HSE06 predicts that alpha-PbO2-type MgH2 (+2% (001) biaxial strain) has a theoretical electronic band gap of 4.79 eV.
LDA predicts that NbMo2ReS8 in P3m1 (remark: doubtful) has a magnetization M of 0.00 μ_B/atom.
PBE+D3(BJ) gives Sb2Se2Te in R-3m (remark: without LO-TO splitting) a highest-frequency Γ mode without LO–TO splitting of 192 cm^-1.
GGA-PBEsol predicts that PtPdTe4 in C2/m, No. 12 (-1.6% (001) biaxial strain) has an a of 12.18 Å, a b-axis lattice constant of 3.973 Å, a lattice constant c of 7.065 Å, a mass density of 9.488 g/cm³, an average nearest-neighbor distance of 2.686 Å and a minimum distance from Pd to its nearest neighbors of 2.692 Å.
PBE0@PBE gives a freestanding sheet of ordered AlTe0.25Se0.5S0.25 (uniaxial strain of +4% in the sheet plane, transverse to the shortest primitive vector) a theoretical Eg (direct) of 3.031 eV.
GGA-PBEsol gives ErHfC4 in Pmmm, No. 47 (+1.5% (010) biaxial strain) a cell volume per atom of 10.3 Å^3/atom.
r2SCAN+rVV10 gives Li4TiCO6 in C2 a cell volume per atom of 9.8 Å^3/atom.
GGA-PBE predicts that CoNiF4 in Cmmm, No. 65 has a G_VRH of 29.35 GPa, an aggregate Young's modulus Y (VRH) of 80.54 GPa and a maximum atom-resolved spin moment of 2.503 μB.
PBE+SOC predicts that ZrTaSi4 in F222, No. 22 (remark: doubtful: it includes the strain energy of another functional's geometry) has an enthalpy of formation of -0.49 eV/atom.
PET-OMAD-S (machine-learned potential) predicts that ZnN2H4Se in P21 has a lowest zone-centre optic mode frequency (negative when imaginary) of 57.39 cm^-1.
GGA-PBEsol gives SrCaCo2O5 in Pmmm, No. 47 (biaxially strained by -2.4% in the (001) plane, cell otherwise fixed) an average nearest-neighbor distance of 1.954 Å, a minimum distance from O to its nearest neighbors of 1.748 Å and a longest O–neighbour distance in the first coordination sphere of 1.969 Å.
GGA-PBE gives ordered Sn0.25Ge0.75S in Cm, No. 8 (remark: doubtful: it includes the strain energy of another functional's geometry) an enthalpy of formation of -0.26 eV/atom.
GGA-PBEsol predicts that Co2AuNiAs2 in P-62m, No. 189 (remark: doubtful: the average over energy may be far from the value at the Fermi level itself, and can even change the other way) has a density of states within about 0.4 eV of the Fermi energy of 0.893 states/eV per atom.
HSEsol predicts that Mn2SeTe in P2/m has a maximum atom-resolved spin moment of 4.462 μB.
PBE+D3(BJ) predicts that ordered W0.5Mo0.5Se2 in Pmma, No. 51 (biaxially strained by +3% in the (100) plane, cell otherwise fixed) has a total energy per atom referenced to zero strain of 23.67 meV/atom and a direction-averaged in-plane stress σip (positive for tension) of 6.134 GPa.
HSEsol predicts that alpha-quartz GeO2 in P3121, No. 152 has a theoretical electronic band gap of 5.02 eV. As measured, it has a band gap of 6.6 eV (hexagonal, quartz type).
GGA-PBE gives CuInS2 in P3m1, No. 156 (constrained to the CuInSe2 lattice) (remark: without LO-TO splitting) a highest-frequency Γ mode without LO–TO splitting of 300 cm^-1. Measurements on unstrained CuInS2 (I-42d) find a highest zone-centre phonon of 328 cm⁻¹ (infrared spectroscopy).
GGA-PBEsol predicts that TiYAl2O6 in R32, No. 155 has a magnetization M of 0.10 μ_B/atom.
PW91 predicts that WMoO6 in Fm-3m has a lowest zone-centre optic mode frequency (negative when imaginary) of -699.1 cm^-1.
GGA-PBEsol gives Co2NiSi6 in P-3m1, No. 164 (biaxially strained by -3.6% in the (0001) plane, cell otherwise fixed) a density of states within about 0.2 eV of the Fermi energy of 0.228 states/eV per atom, a total energy per atom referenced to zero strain of 49.56 meV/atom and a direction-averaged in-plane stress σip (positive for tension) of -19.10 GPa.
GGA-PBE predicts that TiMn2 in P63/mmc, No. 194 (-1% (0001) biaxial strain) has a (0001) out-of-plane strain of 0.966 %.
GGA-PBEsol gives Cd5HgS6 in P3m1, No. 156 ([0001]–[11-20] shear strain: +2.25%) a directionally averaged hole effective mass (harmonic mean) of 0.268 mₑ, a total energy per atom referenced to zero strain of 0.573 meV/atom and a σ_shear of 0.330 GPa.
GGA-PBEsol gives ordered Sn0.5Ge0.25Si0.25O2 in Cmmm, No. 65 (ε_[010] = -3%, uniaxial) an electron effective mass of 0.23 mₑ.
GGA-PBEsol gives Zr4C3N in R-3m, No. 166 a cell volume per atom of 12.5 Å^3/atom.